Simulation summary

DFT (PBE) run on LaNbO4 [Pmc21] finished: computed smallest direct gap = 2.965 eV; vs measured: LaNbO4 (C2/c): optical gap 4.35 eV (from a fit that allows for excitons, at an unstated temperature, by diffuse reflectance, on a powder)
HSE06 hybrid DFT run on ZnCdP2S6, sheet finished: computed smallest direct gap = 3.587 eV
HSEsol run on orthorhombic Sr2ZrTiO6 [Amm2, #38] finished: computed smallest direct gap = 3.884 eV
HSE06+D3(BJ)-ATM run on Y2Sc3Al2InN8 [Pmm2], +5.4% shear strain between [100] and [010] finished: computed smallest direct gap = 1.615 eV